Computed values

When In3Se2 [R-3m] is calculated with r2SCAN+rVV10, the formation energy is -0.4 eV per atom.

When RaB6 [Pm-3m] is calculated with r2SCAN, the formation energy is -0.4 eV per atom.

We ran r2SCAN on the (01$\bar{1}$2) face of rhombohedral MoB$_{3}$ [R$\bar{3}$m] and found that its electron work function is 5.4 eV.

When monoclinic AgGaTeSe [Cc] is calculated with r2SCAN's bands fitted to HSE06's (with spin-orbit coupling), the HSE06+SOC band gap of the bands used is 1.20 eV.

When orthorhombic Na$_{2}$PdSe$_{2}$ [Cmc2$_{1}$] is calculated with HSE06+D3, the frequency of the highest optical mode at Γ calculated with the HSE06 hybrid functional, neglecting LO–TO splitting is 259 cm-1, the HSE06 Raman efficiency of the most intense line above 50 cm⁻¹ is 640.2 10⁻⁹ per cm and steradian, the area of the most intense Raman band as a percentage of the total spectral area (HSE06) is 16 % and the total Raman dS/dΩ (HSE06, non-LO modes with ω > 50 cm⁻¹) is 3932.7 10⁻⁹ per cm and steradian.

When rhombohedral NiGeO$_{3}$ [R$\bar{3}$] is calculated with r2SCAN+U, the phonon mean free path at 50% cumulative lattice thermal conductivity at 300 K (BTE, r2SCAN+U) is 73.1 nm and the four-phonon scattering fraction for heat-carrying modes at 300 K from the Boltzmann transport equation with r2SCAN+U is 3.0 %.

We ran r2SCAN on the (0 1 1) face of Ca$_{2}$FeIrO$_{6}$ double perovskite and found that its surface energy per unit area is 1.4 J m-2.

When tetragonal Ag$_{2}$HgSiTe$_{4}$ [I$\bar{4}$] (temperature: 600, bands: hse06, carriers: holes, doping: 19) is calculated with AMSET without the carriers' screening of phonons (r2SCAN's bands fitted to HSE06's, with spin-orbit coupling), the AMSET-predicted Seebeck coefficient α at n$_{h}$ = 10¹⁹ cm⁻³ and T = 600 K is 379 μV K⁻¹, the p-type PF_max (AMSET, 600 K) is 14.0 μW/(cm K²), the maximum p-type power factor along the best axis at 600 K from AMSET is 14.3 μW/(cm K²), the p-type power factor anisotropy at 600 K (AMSET, best-axis peak over worst-axis value at the same doping) is 1.0 and the figure of merit zT at 600 K and optimal hole doping, using an assumed value of κ$_{l}$ is 0.57.

We ran r2SCAN on the (0 1 0) face of monoclinic CaLa$_{2}$TiO$_{6}$ [P2$_{1}$/c] and found that its surface energy per unit area is 1.0 J m-2.

When SrGa2B2O7 [Cmcm] is calculated with r2SCAN, the G-modulus is 39 GPa and the Young's modulus E is 103 GPa.

We ran Boltzmann equation in r2SCAN, with In's mass set to 51 on monoclinic InV$_{2}$O$_{5}$ [C2/c] (temperature: 300, grain: 50, mass of: In, mass: 51.0) (remark: without scattering by electrons or spins) and found that its directionally averaged κ$_{L}$ at 300 K from the r2SCAN phonon BTE with one element's mass altered is 8.51 W m-1 K-1, its r2SCAN Boltzmann-transport lattice thermal conductivity κ$_{l}$ along the best-conducting direction at 300 K after mass substitution on one element is 9.23 W m-1 K-1, its lattice thermal conductivity along the least conductive direction at 300 K (BTE, r2SCAN, one element's atomic mass modified) is 7.39 W m-1 K-1, its ratio of κ$_{ph}$ along the most conductive direction to that along the least conductive at 300 K with one element assigned a different mass (Boltzmann transport, r²SCAN meta-GGA) is 1.25, its κ$_{lat}$ (avg., isotopically pure, 300 K, r2SCAN-BTE, mass of one element modified) is 8.51 W m-1 K-1 and its lattice thermal conductivity along the a axis at 300 K from the Boltzmann transport equation in r2SCAN with the atomic mass of one element changed is 7.39 W m-1 K-1.

We ran r2SCAN on tetragonal In$_{8}$Sn [I4/mmm] and found that its bulk modulus B$_{0}$ is 43 GPa.

When the (0 0 1) face of monoclinic Y$_{6}$Pt$_{2}$C [C2/m] is calculated with r2SCAN (remark: perhaps lowered by a distortion), the surface energy per unit area is 1.0 J m-2.

We ran r2SCAN on tetragonal Tm$_{2}$Cu$_{2}$Hg [P4/mbm] and found that its mean atomic volume is 20 Å³/atom.

When monoclinic NbCl$_{4}$ [C2/m] (temperature: 300) is calculated with Boltzmann equation in the hybrid HSE06+D3, the average κ$_{L}$ at 300 K (HSE06, BTE) is 2.95 W m-1 K-1, the lattice thermal conductivity along the least conductive direction at 300 K (BTE, HSE06) is 0.77 W m-1 K-1, the highest-to-lowest directional ratio of lattice thermal conductivity κ$_{l}$ at 300 K obtained by solving the BTE with HSE06 is 9.24, the average phonon broadening relative to mode frequency at 300 K from the BTE with the HSE06 hybrid functional is 2.35 % and the off-diagonal share of the lattice thermal conductivity at 300 K in an HSE06 BTE calculation is 5.92 %.

When hexagonal Nb$_{5}$Si$_{3}$B [P6$_{3}$/mcm] is calculated with r2SCAN, the electrical resistivity due to phonon scattering at 300 K in the direction of highest conductivity (r²SCAN plus any spin-orbit coupling correction) is 34.97 μΩ cm.

When cubic Lu$_{4}$Ru$_{7}$Ge$_{6}$ [Im$\bar{3}$m] is calculated with r2SCAN, from the optical spectrum, the ω$_{p}$,intra is 2.29 eV.

When α-WB [I4$_{1}$/amd] is calculated with r2SCAN, the mean atomic volume is 10 Å³/atom. Experimentally, it has a volume of 10.27 Å³/atom (diffraction).

When Si2BP [R3m] is calculated with HSE06 with spin-orbit coupling where it matters, at 300 K, the n-type DOS effective mass m$_{d}$* at the HSE06 level is 1.09 m_e.

When the (3 3 1) face of elpasolite Cs$_{2}$NaBiCl$_{6}$ is calculated with r2SCAN+rVV10 (remark: perhaps lowered by a distortion), the surface energy per unit area is 0.3 J m-2.

When monoclinic MnIr$_{2}$ [Cm] is calculated with r2SCAN, the formation energy is -0.3 eV per atom.

We ran r2SCAN on orthorhombic Y$_{4}$RhGa$_{3}$ [Pmm2] and found that its G-modulus is 28 GPa and its Young's modulus E is 75 GPa.

When cubic LiZr$_{2}$S$_{4}$ [Fd$\bar{3}$m] is calculated with r2SCAN+rVV10, the G-modulus is 21 GPa and the Young's modulus E is 57 GPa.

When cubic Al$_{4}$Bi$_{3}$As [P$\bar{4}$3m] is calculated with r2SCAN+rVV10, the G-modulus is 29 GPa and the Young's modulus E is 74 GPa.

When Sc2ZrN3 [Immm] is calculated with PBEsol with the coupling to phonons, the electronic specific heat coefficient γ is 3.56 mJ/(mol K²).

When pyrochlore Mn$_{2}$Sc$_{2}$O$_{7}$ is calculated with r2SCAN, the crystallographic density D$_{x}$ is 4.72 g cm⁻³, the E$_{compound}$ − E$_{competing}$ phases is -25 meV per atom and the energy of cohesion is 6.00 eV per atom.

We ran HSE06 on monoclinic Cu$_{2}$HgSiTe$_{2}$Se$_{2}$ [C2] and found that its calculated min. direct gap is 0.84 eV, its crystallographic density D$_{x}$ is 6.28 g cm⁻³ and its E$_{compound}$ − E$_{competing}$ phases is 22 meV per atom.

When Ag4Zn3Al2 [P-1] is calculated with r2SCAN, from the Fermi surface, the ⟨ω$_{p}$⟩ is 6.86 eV.

When orthorhombic ScRu$_{2}$B$_{3}$ [Cmcm] is calculated with r2SCAN, the energy width of the hyperbolic regime is 0.04 eV, the chroma is 2, the L* is 78, the redness (a*) is -2, the CIE b* is 0.0 and the lowest plasma energy E$_{p}$ over electric-field directions is 1.62 eV.

We ran r2SCANh on triclinic ScMoO$_{4}$ [P$\bar{1}$] (ISPIN = 1) and found that its mean atomic volume is 11 Å³/atom.

When orthorhombic HfTiN [Cmmm] is calculated with r2SCAN, the superconducting coherence length in the clean limit is 741 nm, the clean-limit London penetration depth (r2SCAN) is 62 nm, the r2SCAN product λ⟨ω²⟩ of EPC constant and mean square phonon frequency is 538 meV² and the ω$_{log}$ (r2SCAN) is 26.1 meV.

We ran optB86b-vdW on trigonal PbBi$_{4}$Te$_{7}$ [P$\bar{3}$m1] and found that its formation energy is -0.3 eV per atom. As measured, it has a formation enthalpy of -253 kJ/mol (298 K).